Calculated properties

Ba3HfSnO7 (space group I4mm, no. 107) by MACE-MPA-0 (machine-learned potential) → formation energy -2.90 eV per atom
NbWTi2O8 (space group Imm2) by GGA-PBE → formation energy -2.60 eV per atom
W2SeTe3 (space group P3m1, no. 156) by rev-vdW-DF2 → formation energy -0.16 eV per atom
ZnCdW2O6 (space group R3, no. 146), pressurized to 10 GPa by PET-MAD-S 1.6 (machine-learned potential) → volume 10.9 Å³/atom
AlB5N4Sb2 (space group Cm, no. 8) by DFT-LDA (remark: doubtful) → density of states within about 0.4 eV of the Fermi energy 0.082 states/eV per atom
NbVMo2S8 (space group P-6m2) by rVV10 → formation energy -1.01 eV per atom
GeSi5C5Sn (space group Pm, no. 6), +2% (001) biaxial strain, out-of-plane dimension fixed by GGA-PBEsol → avg. NN distance rNN 1.974 Å, minimum first-shell distance around Ge 2.230 Å, maximum first-shell Ge–neighbour separation r_max 2.488 Å
Mn2Al2PbSn (space group P4mm, no. 99) by PW91 (remark: doubtful: it includes the strain energy of another functional's geometry) → formation energy 0.07 eV per atom
CdZnSSe (space group R3m, no. 160) by HSE06 hybrid DFT → computed band gap 1.70 eV; vs measured: Cd0.5Zn0.5S0.5Se0.5 (wurtzite, P63mc): band gap 2.43 eV (film, 300 K, optical transmission)
AgCuSe (space group Cmcm), +3.6% shear strain between [001] and [100] by MACE-MPA-0+D3(BJ) (machine-learned potential) (remark: without LO-TO splitting) → highest optical phonon frequency at Γ 238 cm⁻¹
rock-salt NbC (space group Fm-3m) by AM05 → volume 11.0 Å³/atom; vs measured: volume 11.16 Å³/atom (diffraction)
GeSi7 (space group Amm2), -0.5% uniaxial strain along [001] by GGA-PBEsol (remark: without LO-TO splitting) → highest optical phonon frequency at Γ 502 cm⁻¹